First-principles data

[PBE] intermetallic Ba2Pt (space group Pnnm): formation energy = -0.66 eV per atom
[r2SCAN+rVV10] ReTeSe (space group F-43m): formation energy = -0.31 eV per atom
[r2SCAN] intermetallic Ti5Mn10Al27Pb5 (space group P4mm): formation energy = -0.31 eV per atom
[r2SCAN] Ba5Nb2O10 (barium niobium oxide) (space group C2): formation energy = -3.09 eV per atom
[r2SCAN] V2Si2O9 (space group Cm): formation energy = -2.68 eV per atom
[PBEsol] intermetallic Re51Sn (space group P-6): formation energy = 0.02 eV per atom
[r2SCAN+rVV10] Cs2PdPt2S4 (cesium palladium platinum sulfide) (space group Fmmm): formation energy = -0.89 eV per atom
[r2SCAN] intermetallic HfGa2 (space group I4_1/amd): formation energy = -0.50 eV per atom
[r2SCAN+rVV10] Ba2Pb2Ti3O10 (space group Fmm2): formation energy = -2.94 eV per atom
[r2SCAN+rVV10] fluorite-type LaH2 (space group Fm-3m): formation energy = -0.75 eV per atom; vs expt.: formation enthalpy = -0.698 eV/atom (298 K)
[r2SCAN] SrAgSF (space group Ibca): formation energy = -2.28 eV per atom
[r2SCAN] CaHPO4 (space group Cc): formation energy = -2.57 eV per atom; vs expt.: CaHPO4 (P-1): formation enthalpy = -435.2 kcal/mol (298 K)
[r2SCAN] NdPO4 (space group P6222): formation energy = -3.22 eV per atom; vs expt.: NdPO4 (monazite, P21/c): formation enthalpy = -1965 kJ/mol (powder, 298.15 K, high temperature drop solution calorimetry)
[r2SCAN+rVV10] NaErCl4 (sodium erbium chloride) (space group P2/c): formation energy = -2.51 eV per atom
[r2SCAN] Ra2BaTiO5 (radium barium titanium oxide) (space group Ima2): formation energy = -3.10 eV per atom
[r2SCAN] intermetallic Ba2Sc3Rh9 (space group P4/mmm): formation energy = -0.29 eV per atom
[r2SCAN] TlPbLaF6 (thallium lead lanthanum fluoride) (space group Imm2): formation energy = -3.23 eV per atom
[r2SCAN] Sr2CuO4 (space group I4/mmm): formation energy = -2.02 eV per atom
[PBE] Cu2ZrGeS4 (space group Pm): formation energy = -0.73 eV per atom
[PBEsol] ThIr2Si2 (thorium iridium silicide) (space group I4/mmm): formation energy = -1.09 eV per atom
[HSE06+D3] Zr2N2ClF (space group P-3m1): formation energy = -2.38 eV per atom
[r2SCAN] intermetallic Pt2ZrAl (space group P6_3/mmc): formation energy = -1.24 eV per atom
[r2SCAN] AgCdInS3 (space group R3m): formation energy = -0.59 eV per atom
[r2SCAN] Gd3Pd (space group Pnma): formation energy = -0.43 eV per atom